Computed values

Within r²SCAN, beta-PbO is found to have a conduction-band density of states effective mass of 0.85 m_0, a hole DOS mass of 7.86 m_0, an average hole effective mass (r2SCAN) of 3.38 m_0, a smallest vertical gap to the next band up among states near the conduction band edge of 0.00 eV, a lightest principal electron mass of 0.24 m_0 and a heaviest principal electron mass of 0.44 m_0.
Within r²SCAN, tetragonal Th₅PSe₄ in I4/mmm, no. 139 is found to have a modulus of rigidity (G) of 34 GPa and a modulus of elasticity of 92 GPa.
monoclinic CaAg₁₀Al₂ in C2/m, no. 12 was studied in r²SCAN, where its modulus of rigidity (G) equals 28 GPa and its modulus of elasticity equals 77 GPa.
Within r2SCAN+rVV10, a neutral lanthanum vacancy defect in tetragonal LaNiSb₂ in P4/nmm, no. 129 is found to have a ΔM_tot per vacancy of 0.00 μB.
Within HSE, triclinic Sr₃HgGa₈(SeO₃)₁₆ in P1, no. 1 is found to have a net spin moment of 0.00 Bohr magnetons per atom.
rhombohedral BiScO₃ in R3c, no. 161 was studied in r²SCAN, where its electronic dielectric constant equals 5.43, its lowest optical phonon frequency at Γ equals 76 cm⁻¹ and its wavenumber of the highest vibrational mode at the Brillouin zone center with TO–LO splitting equals 668 cm⁻¹.
orthorhombic TlCaBr₃ in Cmcm, no. 63 was studied in a hybrid's calculation of manganese's light (HSE06 ΔSCF on r2SCAN+U's structure, scaled to measurement), where its emission energy Eem of Mn²⁺ equals 2.12 eV.
ZnSb2O4 in P42/mbc was studied in r²SCAN, where its formation energy per atom equals -1.48 eV/atom.
orthorhombic V₃Si₂O₈ in Cmce, no. 64 was studied in r2SCAN+rVV10, where its formation energy per atom equals -2.81 eV/atom.
Within BEEF-vdW, on RPBE's structures, the (101) surface of Pt3Ge in I4/mcm is found to have a CO adsorption energy (BEEF-vdW) of -1.53 eV.
tetragonal NdScSi in I4/mmm, no. 139 was studied in r²SCAN, where its cell volume per atom equals 24.5 Å3/atom.
dolomite-type MgSn(BO₃)₂ was studied in DD-RSH-CAM with spin-orbit coupling, where its calculated DD-RSH-CAM minimum direct gap minus fundamental gap equals 0.08 eV.
YMoO3 in Pnma (start: r²SCAN) was studied in spin-polarised G₀W₀@r2SCAN, where its E(lowest empty d) − E_CBM (G0W0, r2SCAN starting point) equals 0.00 eV.
hexagonal Ti₅AgSn₃ (11-22) in P6₃/mcm, no. 193 was studied in r2SCAN+rVV10, where its electron work function equals 4.20 eV.
Within DFT-LDA, rhombohedral PbInO₂ in R-3m, no. 166 is found to have a formation energy per atom of -1.43 eV/atom.
tetragonal Pd₅TlAs in P4/mmm, no. 123 was studied in RPBE, where its adsorption energy of OOH calculated with the RPBE functional equals 3.77 eV and its difference in adsorption energy (O minus OOH) calculated with the RPBE functional equals -2.08 eV.
orthorhombic Mn₁₆O₃₁Se in Fmm2, no. 42 was studied in r2SCAN+U, where its crystallographic density Dx equals 5.21 g/cm^3, its E_compound − E_competing phases equals 121 meV atom⁻¹ and its density of states at the Fermi level equals 0.09 per eV per atom.
Hf₂SnC MAX phase was studied in GGA-PBEsol, where its cell volume per atom equals 16.9 Å3/atom.
Within r²SCAN, chalcopyrite CdSiAs₂ is found to have an electronic part of the relative permittivity at the r²SCAN level of 11.38. Experiment gives it an electronic permittivity of 11.6 (in the basal plane).
monoclinic Nb₁₁Ga₄ in P2/m, no. 10 was studied in GGA-PBEsol, where its modulus of rigidity (G) equals 74 GPa and its modulus of elasticity equals 194 GPa.
tetragonal BaAl₂Si₂ in I4/mmm, no. 139 was studied in r2SCAN, from the Fermi surface, where its ⟨ħω_p⟩ equals 2.92 eV.
TiBe16Si15As32 in I-4 was studied in HSEsol, where its formation energy per atom equals -0.30 eV/atom.
Within r2SCAN, against HSE06's band edges, the hydrogen interstitial in low clinoenstatite MgSiO₃ is found to have a donor ionization energy of 2.12 eV, an acceptor ionization energy ΔEA from the valence band edge of 4.61 eV, a depth ΔE of the deepest defect level from the closer of Ec and Ev of 2.12 eV and a formation energy of interstitial H⁺ with the Fermi level at the valence band maximum (H₂ gas reference) of -2.16 eV.
orthorhombic W₂BeB in Amm2, no. 38 was studied in r²SCAN, where its B0 equals 313 GPa.
tetragonal CdAs₂ (110) in I4₁22, no. 98 was studied in band alignment in G0W0 (on r2SCAN's bands) (remark: about 0.9 eV more on a face of like energy), where its G₀W₀ ionization energy (IE) of the lowest-energy facet equals 5.04 eV and its EA (G0W0) equals 4.10 eV.
orthorhombic SnP₂O₆ in Pbca, no. 61 was studied in r2SCAN+rVV10, where its cell volume per atom equals 15.0 Å3/atom.
AgRuF7 in P21/c was studied in HSE, where its calculated energy gap equals 2.67 eV.
Within r2SCAN+rVV10, monoclinic ordered AgInSe₁.₅S₀.₅ (110) in C2, no. 5 (remark: perhaps lowered by a distortion) is found to have a specific surface energy of 0.48 J m⁻².
orthorhombic ZnIn₂SnO₆ in Ibca, no. 73 (gap: HSE06, wavelength: 589, thickness: 500) was studied in r2SCAN with independent particles and HSE06's gap, where absorption reaches 1 per μm (remark: 1.00 eV above the gap), where its E(α = 1 μm⁻¹) equals 3.65 eV.
Within the study of a defect in HSE06 (with r2SCAN's lattice and size correction), Sb on Ca's site in Ca6SnO8 in Fm-3m is found to have a HSE06 ionization energy of the deepest defect level, measured from the nearer band edge of 2.44 eV.
cubic Ge₃Sb₄O₁₂ in I-43d, no. 220 was studied in r2SCAN+rVV10, where its modulus of rigidity (G) equals 40 GPa and its modulus of elasticity equals 94 GPa.
monoclinic Cu₂CdGeTe₂Se₂ in C2, no. 5 was studied in r2SCAN+rVV10, where its particle flatness (Wulff model) equals 1.154, its dominant facet family's share of the equilibrium crystal shape (ECS) area equals 19 % and its area-weighted mean surface energy from the Wulff construction equals 0.52 J m⁻².